Computed values

Formula; Symmetry; System; experimental value; Method; Remark; Result
monoclinic SiS2; P2_1/c; -; SiS2 (I-42d): volume 21.34 Å³/atom (diffraction); MACE-MPA-0+D3(BJ) (machine-learned potential); -; volume 23 Å³ per atom
hexagonal close-packed Ni(10-10) surface; -; 16.9 Å thick film; Ni (Fm-3m): work function 5.22 eV; DFT-PBEsol; -; work function 5.1 eV
hexagonal HfMoN2; P-6m2; -; -; WC; -; density of states within about 0.4 eV of the Fermi level 0.297 states/eV per atom
HfZrTi2N4; C2/m; -; -; r2SCAN+SOC; -; density of states within about 0.4 eV of the Fermi level 0.392 states/eV per atom
tetragonal TaNbC2; P4/mmm; -; -; optB88-vdW; doubtful: it includes the strain energy of another functional's geometry; energy of formation -0.7 eV per atom
trigonal Mg3Cd3Se5S; P31m; -; -; DFT-PBE; -; volume 28 Å³ per atom
orthorhombic ScAlN2(010) surface; Pmmn; 8.7 Å thick film; -; DFT (LDA); -; electron affinity 3.3 eV
InGaSbP; R3m; -; -; PBE+D3; -; volume 28 Å³ per atom
Cu3Au-type VPt3(111) surface; -; 9.1 Å thick film; -; DFT-PBE; -; "mean distance to the nearest neighbour 2.632 Å; distance between the film's outermost nuclei 6.809 Å; shortest distance between two atoms 2.590 Å"
TiAl2; I41/amd; -; a = 3.971 Å (η, HfGa2 type); DFT (LDA); -; "lattice constant a 3.901 Å; lattice constant c 23.93 Å"
rocksalt BaS(110) surface; -; 9.1 Å thick film; BaS (cubic, Fm-3m): electron affinity 0.84 eV (800 K); DFT-PBE; -; electron affinity 1.7 eV
orthorhombic Mg2BiSb3O12; Cmm2; -; -; DFT-PBEsol; -; mean electron mass 0.24 electron masses